First-principles data

r2SCAN run on YTaN2 (yttrium tantalum nitride) in Pnma, (014) face finished: surface energy σ = 2.01 J m-2
r2SCAN+U run on Ni2Ge3O8 in Cmce finished: magnetic moment = 0.00 Bohr magnetons per atom
PBEsol run on Heusler Cu2MnSn finished: formation energy = 0.14 eV per atom
r2SCAN run on Mn2Pd5Zn in Pbam finished: mass per unit volume = 10.05 g/cm^3, formation energy with respect to competing phases = -10 meV atom⁻¹, atomization energy per atom = 4.06 eV per atom, total DOS at the Fermi energy = 0.24 per eV per atom
HSE06 run on Na2GaH5 (sodium gallium hydride) in I41/amd finished: calculated band gap = 4.97 eV
G0W0@r2SCAN run on BBe2FO3 in R-3c finished: calculated smallest vertical QP gap minus fundamental QP gap (G₀W₀ without e–h interaction) = 0.00 eV
r2SCAN+rVV10 run on cubic Ca3Cl3P finished: mean atomic volume = 25.8 Å^3/atom [lab value: volume = 26.22 Å³/atom (diffraction)]
r2SCAN+rVV10 run on CaMg2P2 in P-3m1 finished: bulk elastic modulus = 63 GPa